When As2Ni2Sr in P-3m1, #164 is calculated with HSE06, the mean atomic volume is 19.2 Å3/atom.

We ran PBEsol on Ni2O7PTa in Cm, #8 (remark: not the ground state) and found that its mean atomic volume is 11.7 Å3/atom.

We ran HSE12s on InSb in Cmcm, #63 (+3.6% biaxial strain parallel to (010)) (remark: without LO-TO splitting) and found that its highest optical phonon frequency at Γ is 161 cm-1. Measurements on unstrained InSb (zinc blende, F-43m) find a highest zone-centre phonon of 180 cm⁻¹ (Raman spectroscopy).

When anatase HfO2 in I41/amd (+2% uniaxial strain along [001]) is calculated with r2SCAN, the average strain perpendicular to the loading direction is -0.615 %.